DFT-PBEsol predicts that In₃GaP₃Sb (Pm) (uniaxially strained by -1% along [010]) has a length of lattice vector a of 7.293 Å, a lattice parameter b of 4.136 Å, a c-axis lattice parameter of 7.331 Å, a crystal density of 5.014 g/cm³, an average nearest-neighbour interatomic distance of 2.498 Å and a smallest first-neighbour distance of phosphorus of 2.408 Å.

DFT-PBE predicts that CdZnTe₂ (P3m1) has an electron effective mass of 0.06 m_e.

DFT (LDA) predicts that NaLiAl₂Se₄ (P4/mmm) (fixed NaLiSc₂Se₄ cell) has a density of states within about 0.2 eV of the Fermi energy of 0.460 states/eV per atom.

When unstrained NbSe2 (P-6m2) is measured, the volume is 21.56 Å³/atom (diffraction). PBE+D3(BJ) predicts that 1T-NbSe₂ (P3̄m1) (-0.5% (0001) biaxial strain) has a V/N of 20.5 Å3/atom.

GFN1-xTB (tight binding) predicts that 2H-SiC (+2% (112̄0) biaxial strain) has a strain energy of 12.66 meV atom⁻¹ and a ⟨σ∥⟩ (tension positive) of 8.751 GPa.

DFT-PBE gives Ru₂RhNiAl₄ (R3̄m) a V/N of 13.2 Å3/atom.

Measurements on CrN (Fm-3m) find a volume of 8.92 Å³/atom (diffraction). revTPSS predicts that cubic CrN (remark: not the ground state; doubtful) has a V/N of 9.0 Å3/atom.

DFT-PBEsol predicts that a two-dimensional (2D) nanosheet of TiPO₃ has an electronic DOS g(EF) of 0.323 states/eV per atom, a spin polarization P close to the Fermi level of -66.03 % and a largest on-site spin moment of 0.596 μ_B.

Experimentally, CuBr2 (C2/m) has a volume of 25.58 Å³/atom (293 K, diffraction). vdW-DF2 gives CuBr₂ (P3̄m1) a V/N of 26.3 Å3/atom.

DFT-PBEsol predicts that MgZnO₂ (Pmc2₁) has a wavenumber of the lowest-lying optical phonon at the Brillouin zone centre (negative if imaginary) of 97.94 1/cm.

PET-OMat-S (machine-learned potential) gives NiCuZn2 (Pmmm) a wavenumber of the lowest-lying optical phonon at the Brillouin zone centre (negative if imaginary) of 125.6 1/cm.

DFT-PBEsol predicts that BaPI (Cc) (-1.2% (100) biaxial strain) has a V/N of 34.5 Å3/atom.

DFT-r2SCAN predicts that Hg₃GaN (Pm3̄m) has a V/N of 21.7 Å3/atom.

AM05 gives FeIr₂Sn₃ (Cmmm) a total magnetic moment per atom of 0.28 μ_B/atom.

SevenNet-0 (machine-learned potential) predicts that MgSiO₂I₂ (Pmm2) (remark: doubtful: it includes the strain energy of another functional's geometry) has a formation enthalpy of -1.50 eV/atom.

DFT-r2SCAN gives HfN (F4̄3m) a density of states within about 0.2 eV of the Fermi energy of 0.302 states/eV per atom and a mean magnitude of the group velocity on the Fermi surface of 7.783 10⁵ m/s.